Computed values

- AsBi$_3$Se$_6$ [R3m]: r²SCAN+rVV10 (remark: doubtful: it includes the strain energy of another functional's geometry) formation energy from the elements -0.33 eV per atom
- O$_8$Pb$_2$Ti$_3$ [C2/m], biaxially strained by +0.5% in the (010) plane: HSE06 calculated smallest direct gap 3.117 eV
- monocalcium gallate [Fd$\bar{3}$m]: LDA lowest Γ-point phonon frequency excluding acoustic modes (imaginary reported as negative) 140.4 cm⁻¹, mean high-frequency relative permittivity 3.905, orientationally averaged refractive index in the long-wavelength limit 1.976, refractive index difference n$_e$ − n$_o$ 0.000; vs measured: CaGa2O4 (phase not stated): refractive index 1.751 (at 589 nm, least principal value)
- AlAsInP [P$\bar{4}$m2]: r²SCAN+D3(BJ) cell volume per atom 23.8 Å³/atom
- C$_3$Si$_2$Zr [Pmm2]: HSE06 cell volume per atom 12.2 Å³/atom
- ZnCd4S2Se3 [R3m], +2% biaxial strain in the (0001) plane, other dimensions held: r2SCAN calculated smallest direct gap 1.008 eV
- H$_2$HfSe [R3m]: r2SCAN elastic stiffness constant C$_{33}$ 244.1 GPa, elastic stiffness constant C$_{44}$ 59.12 GPa, ν$_{VRH}$ 0.228, speed of sound (longitudinal, polycrystalline) 4.918 km/s, transverse wave speed c$_T$ in a polycrystalline solid 2.920 km/s, Debye temperature (elastic) 421.8 K
- H$_6$IrK$_2$Na [Fm$\bar{3}$m], biaxially strained by -1.6% in the (110) plane: PBEsol lowest Γ-point phonon frequency excluding acoustic modes (imaginary reported as negative) 124.4 cm⁻¹, mean high-frequency relative permittivity 3.556, orientationally averaged refractive index in the long-wavelength limit 1.886
- GaSbSe4 [P-42c]: EV93 calculated band gap 1.78 eV
- CuLaSb [P6$_3$/mmc]: AM05 DOS within ~0.2 eV of E$_F$ 0.852 states/eV per atom
- Nb2Ru [P-3m1]: HISS lowest Γ-point phonon frequency excluding acoustic modes (imaginary reported as negative) 195.4 cm⁻¹
- hexagonal gallium monophosphide, +1.6% axial strain along [11$\bar{2}$0] at fixed cross-section: HSE06 calculated smallest direct gap 2.024 eV; vs measured: GaP (wurtzite, P63mc): band gap 2.13 eV (nanostructure, 4 K)
- ZnPd2Al4 [Cmmm]: HSE06 DOS within ~0.2 eV of E$_F$ 0.172 states/eV per atom
- IrY$_3$Zn$_2$ [P4/mmm]: HSE06 calculated band gap 0.00 eV
- zirconium chloride [I$\bar{4}$2m]: HSE06+D3 calculated band gap 5.82 eV
- InN$_6$Sc$_2$Y$_3$ [C2/m]: r2SCAN (remark: doubtful) m$_e$* 0.35 m₀